VF3 (vanadium fluoride) in #227 | r2SCAN+U+rVV10 | cell volume per atom 17.3 A^3/atom [measured: VF3 (R-3c): volume 12.95 Å³/atom (diffraction)]
LaYO2I2 in #11 | HSE06+D3 | cell volume per atom 23.6 A^3/atom